CoF2 (P42/mnm), -3% biaxial strain in the (001) plane | DFT (PBEsol) | largest spin moment on one atom: 2.556 μB | energy relative to the unstrained cell: 11.26 meV/atom | mean in-plane stress, positive in tension: -4.951 GPa; vs lab value: unstrained CoF2 (P42/mnm): ordered moment = 2.57 μB (for Co, at a low temperature)